First-principles data

With DFT-LDA, we obtain for Co₂GaGe in Fm-3m, no. 225 a DOS within ~0.2 eV of EF of 0.431 states/eV per atom, a mean Fermi velocity ⟨vF⟩ of 4.394 10⁵ m/s, a spin polarization near the Fermi level of 20.03 % and a largest local magnetic moment (spin contribution) of 0.591 μ_B.
Calculations on BeZn3S4 in P-43m with GGA-PBEsol yield a harmonic mean of the directional hole effective masses of 0.453 m0, a GH of 40.47 GPa, a VRH Young's modulus of 104.5 GPa, a C11 of 118.1 GPa and a C12 of 65.88 GPa.
With MACE-MPA-0 (machine-learned potential), we obtain for LaCuNiP2 in I-4m2 a bulk modulus B of 103 GPa.
With r2SCAN+D3(BJ), we obtain for F₂O₃Te₂ in P-1, no. 2 (+1% (001) biaxial strain) an elastic strain energy of 0.631 meV/atom and a ⟨σ∥⟩ (tension positive) of 0.686 GPa.
Calculations on hexagonal vanadium diboride ([0001] axis strained uniaxially by +1.5%) with N12 yield a lowest ω_opt(Γ) (< 0 if imaginary) of 488.9 1/cm.
Calculations on S₅Se₃W₄ in P3m1, no. 156 with r2SCAN+D3(BJ) yield an E_f of -0.85 eV/atom.
Calculations on TiNbGa2As2 in P4mm (on the lattice of TiNbSi2As2) with r²SCAN yield a nearest-neighbor distance averaged over all atoms of 2.546 Å and an average distance from the Ga site to its 8 nearest neighbors of 2.619 Å.
Calculations on Pt5InGa in P4/mmm with r²SCAN yield an E_f of -0.43 eV/atom.
Calculations on CdHgMg₃SeTe₄ in Cm, no. 8 with PET-OMAD-S (machine-learned potential) yield an E_f of -0.63 eV/atom.
Calculations on NbMo3C2N2 in P-3m1 with GGA-PBEsol yield a DOS within ~0.2 eV of EF of 0.276 states/eV per atom, a GH of 238.4 GPa, a VRH Young's modulus of 585.3 GPa, a C11 of 611.0 GPa, a C12 of 209.6 GPa and a C13 of 196.1 GPa.
Calculations on Ag₂Bi₂F₄SSe in Amm2, no. 38 with PBE0+SOC yield a volume of 21.2 A^3/atom.
With LAK, we obtain for IrRh₂V in P4/mmm, no. 123 a DOS within ~0.2 eV of EF of 0.506 states/eV per atom and a mean Fermi velocity ⟨vF⟩ of 5.208 10⁵ m/s.
Calculations on CuGaLaSc in F-43m, no. 216 with GGA-PBEsol yield a lowest ω_opt(Γ) (< 0 if imaginary) of 60.90 1/cm.
With GGA-PBEsol, we obtain for F₆KLaPb in P3, no. 143 a C13 of 34.07 GPa, a C33 of 99.71 GPa, a C44 of 24.64 GPa, a Poisson's ratio νH in the Hill approximation of 0.311, an aggregate compressional wave velocity VP of 3.874 km s⁻¹ and a transverse sound velocity vt of the polycrystalline aggregate of 2.030 km s⁻¹.
With r2SCAN+SOC, we obtain for BaNiSn₃ in I4mm, no. 107 (-1% (001) biaxial strain) a volume of 25.3 A^3/atom.
Calculations on Ag₅Ti in P4/mmm, no. 123 (same cell size and shape as ZrAg₅) with LDA (VWN) yield a DOS within ~0.2 eV of EF of 0.757 states/eV per atom and a largest local magnetic moment (spin contribution) of 0.000 μ_B.
Calculations on stannite copper zinc germanium selenide with r²SCAN yield a volume of 21.8 A^3/atom. When Cu2ZnGeSe4 (I-42m) is measured, the volume is 21.73 Å³/atom (diffraction).
With HSE, we obtain for BaPb₂S₃ in P-3m1, no. 164 (remark: doubtful: it includes the strain energy of another functional's geometry) an E_f of -1.12 eV/atom.
With HSE, we obtain for Fr2BaCl4 in I4/mmm (remark: without LO-TO splitting) a highest optical phonon frequency at Γ of 214 1/cm.
Calculations on B2 rhodium aluminide (-3% (110) biaxial strain) with rev-vdW-DF2 yield a lowest ω_opt(Γ) (< 0 if imaginary) of 255.7 1/cm.
With HSE, we obtain for BiNbO₆Sn₂ in R3, no. 146 a computed direct gap Eg,dir of 3.201 eV.
Calculations on AgCl₆LuRb₂ in Fm-3m, no. 225 with rSCAN yield a volume of 29.1 A^3/atom.
Calculations on La₂MgY in P4/mmm, no. 123 with optB88-vdW yield a volume of 32.4 A^3/atom.
With PBEsol on HSE06 bands + SOC, we obtain for zinc-blende GaN in F-43m (+2.4% shear strain between [110] and [001]) an electron mobility averaged over all directions at 300 K of 2070 cm²/Vs and an isotropically averaged hole mobility (T = 300 K) of 149.1 cm²/Vs. Experimentally, GaN (zincblende, F-43m) has a hole mobility of 350 cm²/(V s) (300 K, p-type, acceptor concentration 1e13 cm-3). Experimentally, unstrained GaN (β, F-43m) has an electron mobility of 760 cm²/(V s) (300 K).